Simulation summary

MoOsB4 (molybdenum osmium boride) (space group Pmmn, orthorhombic) by DFT (r2SCAN) -> volume per atom 9.2 Å³ per atom
intermetallic LiYCuAl (space group F-43m, cubic) by DFT (r2SCAN) -> volume per atom 17.1 Å³ per atom
Tl2Sc5N4 (thallium scandium nitride) (space group P-3m1, trigonal) by DFT (r2SCAN) -> volume per atom 14.6 Å³ per atom
HfGeSe4 (space group P21/c) by r2SCAN+rVV10 -> volume per atom 26.1 Å³ per atom
La12Sc8Al11BO48 (space group I-4) by hybrid DFT (HSE06) -> volume per atom 12.7 Å³ per atom
ordered In0.125Al0.875Sb (space group C2, monoclinic) by r2SCAN+rVV10 -> volume per atom 29.8 Å³ per atom
LaSiC6 (space group P-1, triclinic) by r2SCAN+D4 -> volume per atom 12.2 Å³ per atom
Si4O7Te (space group Cm, monoclinic) by r2SCAN+rVV10 -> volume per atom 17.3 Å³ per atom
SbSeBr (antimony selenide bromide) (space group R3m, rhombohedral) by r2SCAN+rVV10 -> volume per atom 30.2 Å³ per atom
LaBr2Cl (space group P21/m, monoclinic) by r2SCAN+rVV10 -> volume per atom 29.2 Å³ per atom
Na2Sn3O7 (sodium tin oxide) (space group P-1, triclinic) by DFT (r2SCAN) -> volume per atom 14.1 Å³ per atom
intermetallic LuNi4Sn (space group F-43m, cubic) by DFT (r2SCAN) -> volume per atom 13.8 Å³ per atom; vs expt.: volume = 14.18 Å³/atom (diffraction)